First-principles data

DFT-r2SCAN run on Bi13InPd7 (R3, #146) finished: compression modulus = 81 GPa
DFT-r2SCAN run on Mo6Mg3Rb2O16 (P-3m1, #164) finished: theoretical density = 5.08 g/cm^3, ΔE vs. competing phases = 45 meV atom⁻¹, cohesive energy per atom = 5.48 eV/atom
DFT-r2SCAN run on Ni2MgSi2 (I4/mmm, #139) finished: theoretical density = 4.75 g/cm^3, ΔE vs. competing phases = 51 meV atom⁻¹, cohesive energy per atom = 4.47 eV/atom, DOS at E_F = 0.47 per eV per atom
DFT-r2SCAN run on SiSe2(110) surface (I-42d, #122) finished: valence band maximum below the vacuum level = 6.46 eV
DFT-r2SCAN run on Au3AlO2 (R-3m) finished: formation energy per atom = -1.35 eV/atom
r2SCAN+rVV10 run on FeAsO4 (P3121), neutral O vacancy, O-rich finished: formation energy E_f = 2.70 eV
r2SCAN+U run on Fe3B2O6 (Pnnm, #58) finished: theoretical density = 4.33 g/cm^3, ΔE vs. competing phases = 5 meV atom⁻¹
DFT-HSE06 run on Sn2Na4Ge3O12 (R-3c, #167) finished: theoretical E_g^dir = 4.32 eV, theoretical fundamental gap including spin–orbit effects = 4.33 eV
DFT-r2SCAN run on SiO5S (P212121, #19) finished: net spin moment = 0.00 Bohr magnetons per atom
DFT-r2SCAN run on Ag3Pd (Cmmm, #65) finished: shear modulus = 36 GPa, tensile modulus = 98 GPa
r2SCAN+rVV10 run on In2Zr4C3 (P-3m1, #164) (remark: the magnetic order is undecided) finished: net spin moment = 0.04 Bohr magnetons per atom
DFT-HSE06 run on ZnMg3O4 (P63mc, #186) finished: formation energy per atom = -2.42 eV/atom
RPBE run on fluorite-type CoSi2 (Fm-3m), (111) surface, slab: large finished: hydrogen adsorption energy calculated with the RPBE functional = -0.38 eV, sulfur adsorption energy calculated with the RPBE functional = -0.71 eV, RPBE adsorption energy difference E_ads(H) − E_ads(S) = 0.33 eV
DFT-r2SCAN run on OsCeBa2O6(101) surface (Fm-3m, #225), on: cation finished: energy of adsorption of CO at a metal or metalloid ion site = -2.17 eV
DFT-HSE06 run on Sc2MgSe4 (Cmcm, #63) finished: theoretical band gap E_g = 1.26 eV [experimental value: Sc2MgSe4 (Fd-3m): band gap = 2.3 eV (powder, optical absorption)]
DFT-r2SCAN run on WRbO3 (Pm-3m, #221) finished: shear modulus = 143 GPa, tensile modulus = 354 GPa
HSEsol run on Mg3(PO4)2 (P21/c) finished: mean atomic volume = 11.0 Å^3/atom
DFT-r2SCAN run on SnThGe (Cmcm, #63) finished: theoretical density = 9.08 g/cm^3, ΔE vs. competing phases = -28 meV atom⁻¹, cohesive energy per atom = 5.02 eV/atom, DOS at E_F = 0.34 per eV per atom
vdW-DF-cx run on ScAl2Se4 (R-3m) finished: net spin moment = 0.00 Bohr magnetons per atom
r2SCAN+rVV10 run on Ca4GeTe2 (I-42d), neutral Te vacancy, Te-rich finished: formation energy E_f = 4.31 eV
DFT-r2SCAN run on VScN(001) surface (P4/nmm, #129) finished: surface energy = 1.61 J/m²
DFT-r2SCAN run on Ba8V15TcO64Se8 (Pm, #6) (remark: the magnetic order is undecided) finished: net spin moment = 0.02 Bohr magnetons per atom
DFT-r2SCAN run on NaLiSr4Co16Al12Si4 (P4/mmm) finished: formation energy per atom = -0.45 eV/atom
DFT-HSE06 run on NaAgCl2 (R-3m) finished: theoretical band gap E_g = 4.11 eV